Calculated properties

Formula  Symmetry  experimental value  Theory  Remark  Result
Lu₂UO₆  Immm  -  r²SCAN  -  lattice contribution to the thermal conductivity along a at 300 K (Boltzmann transport, r2SCAN functional) 8.13 W m⁻¹ K⁻¹; phonon thermal conductivity along b at 300 K from r²SCAN Boltzmann transport calculations 8.48 W m⁻¹ K⁻¹; phonon thermal conductivity along the c axis at 300 K from r2SCAN Boltzmann transport calculations 8.16 W m⁻¹ K⁻¹; Λ50 at 300 K (phonon BTE, r2SCAN) 22.9 nm; isotope-pure κph at T = 300 K, averaged over directions (BTE, r2SCAN) 8.26 W m⁻¹ K⁻¹; four-phonon contribution to the total scattering rate of heat-carrying phonons at 300 K (BTE, r2SCAN) 5.0 %
silicon disulfide  P2₁/c  -  r2SCAN+rVV10  -  lattice contribution to the thermal conductivity along a at 300 K (Boltzmann transport, r2SCAN functional) 1.55 W m⁻¹ K⁻¹; phonon thermal conductivity along b at 300 K from r²SCAN Boltzmann transport calculations 4.86 W m⁻¹ K⁻¹; phonon thermal conductivity along the c axis at 300 K from r2SCAN Boltzmann transport calculations 8.10 W m⁻¹ K⁻¹; Λ50 at 300 K (phonon BTE, r2SCAN) 22.2 nm; isotope-pure κph at T = 300 K, averaged over directions (BTE, r2SCAN) 4.81 W m⁻¹ K⁻¹; four-phonon contribution to the total scattering rate of heat-carrying phonons at 300 K (BTE, r2SCAN) 9.9 %
fluoborite (Mg₃(BO₃)F₃)  -  -  r²SCAN  -  lattice contribution to the thermal conductivity along a at 300 K (Boltzmann transport, r2SCAN functional) 8.64 W m⁻¹ K⁻¹; phonon thermal conductivity along b at 300 K from r²SCAN Boltzmann transport calculations 8.64 W m⁻¹ K⁻¹; phonon thermal conductivity along the c axis at 300 K from r2SCAN Boltzmann transport calculations 21.87 W m⁻¹ K⁻¹; Λ50 at 300 K (phonon BTE, r2SCAN) 23.8 nm; isotope-pure κph at T = 300 K, averaged over directions (BTE, r2SCAN) 13.38 W m⁻¹ K⁻¹; four-phonon contribution to the total scattering rate of heat-carrying phonons at 300 K (BTE, r2SCAN) 5.7 %
CdZnTeSe  R3m  -  r2SCAN+rVV10  -  lattice contribution to the thermal conductivity along a at 300 K (Boltzmann transport, r2SCAN functional) 7.02 W m⁻¹ K⁻¹; phonon thermal conductivity along b at 300 K from r²SCAN Boltzmann transport calculations 7.02 W m⁻¹ K⁻¹; phonon thermal conductivity along the c axis at 300 K from r2SCAN Boltzmann transport calculations 6.23 W m⁻¹ K⁻¹; Λ50 at 300 K (phonon BTE, r2SCAN) 102.3 nm; isotope-pure κph at T = 300 K, averaged over directions (BTE, r2SCAN) 6.91 W m⁻¹ K⁻¹; four-phonon contribution to the total scattering rate of heat-carrying phonons at 300 K (BTE, r2SCAN) 20.8 %
Ca₂MgIrO₆  P2₁/c  -  r²SCAN  without scattering by spins  lattice contribution to the thermal conductivity along a at 300 K (Boltzmann transport, r2SCAN functional) 5.38 W m⁻¹ K⁻¹; phonon thermal conductivity along b at 300 K from r²SCAN Boltzmann transport calculations 5.32 W m⁻¹ K⁻¹; phonon thermal conductivity along the c axis at 300 K from r2SCAN Boltzmann transport calculations 5.90 W m⁻¹ K⁻¹; isotope-pure κph at T = 300 K, averaged over directions (BTE, r2SCAN) 5.56 W m⁻¹ K⁻¹; κL along the highest-κ direction at 300 K (r2SCAN, BTE) 5.95 W m⁻¹ K⁻¹
zinc-blende BP  F-43m  thermal conductivity = 490 W/(m K) (295 K, time-domain thermoreflectance), thermal conductivity = 4.6 W/(cm K) (zincblende)  r²SCAN  -  lattice contribution to the thermal conductivity along a at 300 K (Boltzmann transport, r2SCAN functional) 470.26 W m⁻¹ K⁻¹; phonon thermal conductivity along b at 300 K from r²SCAN Boltzmann transport calculations 470.26 W m⁻¹ K⁻¹; phonon thermal conductivity along the c axis at 300 K from r2SCAN Boltzmann transport calculations 470.26 W m⁻¹ K⁻¹; Λ50 at 300 K (phonon BTE, r2SCAN) 633.4 nm; isotope-pure κph at T = 300 K, averaged over directions (BTE, r2SCAN) 523.77 W m⁻¹ K⁻¹; four-phonon contribution to the total scattering rate of heat-carrying phonons at 300 K (BTE, r2SCAN) 2.0 %
CaGa₄O₇  C2/c  -  r²SCAN  -  lattice contribution to the thermal conductivity along a at 300 K (Boltzmann transport, r2SCAN functional) 6.02 W m⁻¹ K⁻¹; phonon thermal conductivity along b at 300 K from r²SCAN Boltzmann transport calculations 6.07 W m⁻¹ K⁻¹; phonon thermal conductivity along the c axis at 300 K from r2SCAN Boltzmann transport calculations 9.22 W m⁻¹ K⁻¹; Λ50 at 300 K (phonon BTE, r2SCAN) 40.5 nm; isotope-pure κph at T = 300 K, averaged over directions (BTE, r2SCAN) 7.25 W m⁻¹ K⁻¹; four-phonon contribution to the total scattering rate of heat-carrying phonons at 300 K (BTE, r2SCAN) 8.7 %
Hf3MoN6  Cmc21  -  r²SCAN  -  lattice contribution to the thermal conductivity along a at 300 K (Boltzmann transport, r2SCAN functional) 6.77 W m⁻¹ K⁻¹; phonon thermal conductivity along b at 300 K from r²SCAN Boltzmann transport calculations 4.37 W m⁻¹ K⁻¹; phonon thermal conductivity along the c axis at 300 K from r2SCAN Boltzmann transport calculations 7.33 W m⁻¹ K⁻¹; Λ50 at 300 K (phonon BTE, r2SCAN) 46.6 nm; isotope-pure κph at T = 300 K, averaged over directions (BTE, r2SCAN) 6.19 W m⁻¹ K⁻¹; four-phonon contribution to the total scattering rate of heat-carrying phonons at 300 K (BTE, r2SCAN) 4.0 %
MgAl2S4  R-3m  -  r2SCAN+rVV10  -  lattice contribution to the thermal conductivity along a at 300 K (Boltzmann transport, r2SCAN functional) 25.32 W m⁻¹ K⁻¹; phonon thermal conductivity along b at 300 K from r²SCAN Boltzmann transport calculations 25.32 W m⁻¹ K⁻¹; phonon thermal conductivity along the c axis at 300 K from r2SCAN Boltzmann transport calculations 3.91 W m⁻¹ K⁻¹; Λ50 at 300 K (phonon BTE, r2SCAN) 59.1 nm; isotope-pure κph at T = 300 K, averaged over directions (BTE, r2SCAN) 18.41 W m⁻¹ K⁻¹; four-phonon contribution to the total scattering rate of heat-carrying phonons at 300 K (BTE, r2SCAN) 6.1 %
SrZnAsF  P4/nmm  -  r²SCAN  -  lattice contribution to the thermal conductivity along a at 300 K (Boltzmann transport, r2SCAN functional) 4.86 W m⁻¹ K⁻¹; phonon thermal conductivity along b at 300 K from r²SCAN Boltzmann transport calculations 4.86 W m⁻¹ K⁻¹; phonon thermal conductivity along the c axis at 300 K from r2SCAN Boltzmann transport calculations 2.96 W m⁻¹ K⁻¹; Λ50 at 300 K (phonon BTE, r2SCAN) 22.8 nm; isotope-pure κph at T = 300 K, averaged over directions (BTE, r2SCAN) 4.25 W m⁻¹ K⁻¹; four-phonon contribution to the total scattering rate of heat-carrying phonons at 300 K (BTE, r2SCAN) 8.0 %
Ga₃SiCN₃  Pm  -  r²SCAN  -  lattice contribution to the thermal conductivity along a at 300 K (Boltzmann transport, r2SCAN functional) 121.74 W m⁻¹ K⁻¹; phonon thermal conductivity along b at 300 K from r²SCAN Boltzmann transport calculations 152.75 W m⁻¹ K⁻¹; phonon thermal conductivity along the c axis at 300 K from r2SCAN Boltzmann transport calculations 125.27 W m⁻¹ K⁻¹; Λ50 at 300 K (phonon BTE, r2SCAN) 810.0 nm; isotope-pure κph at T = 300 K, averaged over directions (BTE, r2SCAN) 142.80 W m⁻¹ K⁻¹; four-phonon contribution to the total scattering rate of heat-carrying phonons at 300 K (BTE, r2SCAN) 2.8 %
aluminum monotelluride  R3m  -  r2SCAN+D4  -  lattice contribution to the thermal conductivity along a at 300 K (Boltzmann transport, r2SCAN functional) 25.00 W m⁻¹ K⁻¹; phonon thermal conductivity along b at 300 K from r²SCAN Boltzmann transport calculations 25.00 W m⁻¹ K⁻¹; phonon thermal conductivity along the c axis at 300 K from r2SCAN Boltzmann transport calculations 1.29 W m⁻¹ K⁻¹; four-phonon contribution to the total scattering rate of heat-carrying phonons at 300 K (BTE, r2SCAN) 15.1 %; Λ50 at 300 K (phonon BTE, r2SCAN) 106.1 nm; isotope-pure κph at T = 300 K, averaged over directions (BTE, r2SCAN) 19.37 W m⁻¹ K⁻¹